Computed values

cubic CsGeCl3 (space group Pm-3m) by HSE06@PBE => theoretical Eg (direct) 1.393 eV
TiNbO4 (space group Cmmm) by PBEsol => DOS near EF (about ±0.2 eV) 0.567 states/eV per atom
MnRu3 (space group R-3m) by PBE (remark: not the ground state) => net magnetization 1.04 μ_B/atom
ilmenite CoTiO3, biaxial ε∥ = -3%, (10-10) plane by rigid-ion Morse (force field) => strain energy Es 18.58 meV per atom, mean in-plane normal stress in the tension-positive convention -9.765 GPa
SbFeO2F2 (space group C2/c), at 8 GPa by SCAN => theoretical bandgap 1.22 eV
Li2NF (space group P-6m2), at 5 GPa by PBE => DOS near EF (about ±0.2 eV) 0.100 states/eV per atom
CoNiGe2 (space group Pmc2_1), biaxial ε∥ = +1.5%, (100) plane by PBE => longest center-to-vertex distance in the Co coordination polyhedron 2.889 Å, lattice strain perpendicular to the (100) planes -2.433 %
Sr2Ga3Al5 (space group P2) by PET-MAD-S 1.6 (machine-learned potential) => cell volume per atom 21.5 A^3/atom
MgCuO2 (space group P-6m2), (0001) in-plane biaxial strain of +2%, no out-of-plane cell relaxation by PET-OMat-S (machine-learned potential) => strain energy Es 7.120 meV per atom, mean in-plane normal stress in the tension-positive convention 4.795 GPa
TaSi2 (space group I4/mmm) by PBEsol => crystal density 9.101 g/cm³, average nearest-neighbor distance 2.668 Å, a-axis lattice constant 3.258 Å, cell parameter along the c axis 8.152 Å, average Ta-site bond length (10 nearest neighbors) 2.686 Å; vs observed: TaSi2 (hexagonal, P6222): density = 9.14 g/cm³ (theoretical density)
WSSe (space group R3m) by vdW-DF-cx => theoretical bandgap 0.90 eV; vs observed: WSSe (R3m): optical gap = 1.77 eV (film, 1 layer, 295 K, micro-photoluminescence peak)
CsFeNiF5 (space group Imma) by PBE+U => largest on-site spin moment 3.770 μ_B
InGaNAs (space group Pm), uniaxial strain ∥ [010]: +1%, transverse dimensions constant by PBE => theoretical bandgap 0.00 eV
SnSi3 (space group P3m1) by LDA (remark: without LO-TO splitting) => maximum zone-center phonon frequency (no LO-TO splitting) 468 1/cm
4Hb-TaSe2 by PBE+D3(BJ) => cell volume per atom 20.9 A^3/atom; vs observed: volume = 21.67 Å³/atom (diffraction)
Li8GeO6 (space group P6_3cm) by PET-OMat-S (machine-learned potential) => arithmetic mean of the Voigt and Reuss shear moduli 51.18 GPa, modulus of elasticity (Hill average) 124.8 GPa, second-order elastic constant C11 138.8 GPa, second-order elastic constant C12 42.57 GPa, second-order elastic constant C13 42.78 GPa, second-order elastic constant C33 133.9 GPa
CuBr2 (space group P21/c) by LDA (remark: doubtful: it includes the strain energy of another functional's geometry) => heat of formation -0.47 eV atom⁻¹; vs observed: CuBr2 (monoclinic, C2/m): formation enthalpy = -142 kJ/mol, or -0.491 eV/atom
HfNiSi2 (space group Pmn21), +1.5% biaxial strain in the (001) plane by PBEsol => longest center-to-vertex distance in the Ni coordination polyhedron 2.569 Å, lattice strain perpendicular to the (001) planes -1.143 %
TiSnS3Se (space group P3m1) by PBE+D3(BJ) => cell volume per atom 21.1 A^3/atom
W3MoO12 (space group P4), biaxial ε∥ = -1.5%, (001) plane by HSE06@PBE => theoretical bandgap 2.50 eV
W4GaAlC2 (space group P-6m2) by optB88-vdW => DOS near EF (about ±0.2 eV) 0.566 states/eV per atom
KBaZrNbO6 (space group F-43m), biaxial ε∥ = +1.6%, (001) plane by PBEsol => strain energy Es 7.905 meV per atom, mean in-plane normal stress in the tension-positive convention 5.863 GPa
In2Ga2SiO8 (space group C2/m) by SevenNet-0 (machine-learned potential) => arithmetic mean of the Voigt and Reuss shear moduli 57.83 GPa, modulus of elasticity (Hill average) 154.1 GPa, ν (Hill average) 0.332, speed of sound (longitudinal, polycrystalline) 6.545 km/s, shear sound speed (polycrystalline) 3.282 km/s, Debye characteristic temperature from elastic data 472.3 K
Sn5MgS6 (space group P4mm) by LDA => cell volume per atom 23.4 A^3/atom
InGa3Sb4 (space group P3m1), biaxial ε∥ = -3%, (0001) plane by PET-OMat-S (machine-learned potential) => cell volume per atom 30.3 A^3/atom
BiSbTe3, nanosheet by PBEsol+D3 (remark: doubtful) => conduction band minimum below the vacuum level 4.33 eV
smithsonite (ZnCO3) (space group R-3c), under uniaxial strain of -2.4% in the [0001] direction by HSE06@PBE => theoretical Eg (direct) 6.919 eV
GeSiO4 (space group R-3m) by SCAN => theoretical bandgap 4.38 eV
K2Te (space group Fm-3m) by AM05 => electron band mass 0.31 m_e
wurtzite AlP (space group P63mc), +2% biaxial strain in the (0001) plane, other dimensions held by r2SCAN => strain energy Es 11.04 meV per atom, mean in-plane normal stress in the tension-positive convention 4.182 GPa
PbTiN2 (space group R-3m) by PBEsol => DOS near EF (about ±0.2 eV) 0.151 states/eV per atom, average electron speed at the Fermi level 3.197 10⁵ m/s
Fe7Ir (space group P-6m2), at 4 GPa by r2SCAN+rVV10 => DOS near EF (about ±0.2 eV) 1.133 states/eV per atom